formula	space group	case	theory	result	expt.
sulvanite-type Cu3TaS4	P-43m	P substituting for S, 1 in 16	DFT (PBEsol)	lattice parameter a 5.419 Å; ⟨dNN⟩ (dopant site, 4-fold coordination) 2.320 Å; change in average atomic volume 0.213 %	-
monoclinic ordered Hf0.4Zr0.6N	C2/m, monoclinic	-	DFT (PBE)	lattice parameter a 5.600 Å; lattice parameter b 3.235 Å; c 13.36 Å	-
heazlewoodite (trinickel disulfide)	-	-	DFT (PBE)	lattice parameter a 5.723 Å; c 7.135 Å; ρ_calc 5.913 g/cm^3; average nearest-neighbour interatomic distance 2.254 Å; shortest interatomic contact 2.254 Å	a = 5.746, c = 7.134 Å (heazelwoodite, rhombohedral), density 5.867 g/cm³ (heazlewoodite, at STP)
orthorhombic ordered Ag2S0.5Se0.5	Amm2, orthorhombic	Sb dopant on a S site, 1 in 4	DFT (PBE)	lattice parameter a 8.089 Å; lattice parameter b 4.540 Å; c 7.940 Å; ⟨dNN⟩ (dopant site, 5-fold coordination) 2.733 Å; change in average atomic volume 2.710 %	-
chalcopyrite CdSnP2	I-42d	-	r2SCAN meta-GGA	lattice parameter a 5.937 Å; c 11.58 Å	a = 5.9, c = 11.52 Å
trigonal Pb6SeTe5	P-3m1, trigonal	Sb dopant on a Pb site (site 3 of 3), 1 in 18	r2SCAN meta-GGA	lattice parameter a 4.580 Å; c 22.32 Å; ⟨dNN⟩ (dopant site, 6-fold coordination) 3.061 Å; change in average atomic volume -0.580 %	-
tetragonal cadmium diphosphide	I4_122, tetragonal	Cu dopant on a Cd site, 1 in 8	DFT (PBEsol)	lattice parameter a 7.592 Å; c 4.378 Å; ⟨dNN⟩ (dopant site, 4-fold coordination) 2.362 Å; change in average atomic volume -3.310 %	-
trigonal Mg3S2Se	P3m1, trigonal	Te dopant on a S site (site 2 of 2), 1 in 8	DFT-LDA	lattice parameter a 4.070 Å; c 9.966 Å; ⟨dNN⟩ (dopant site, 4-fold coordination) 2.687 Å; change in average atomic volume 3.349 %	-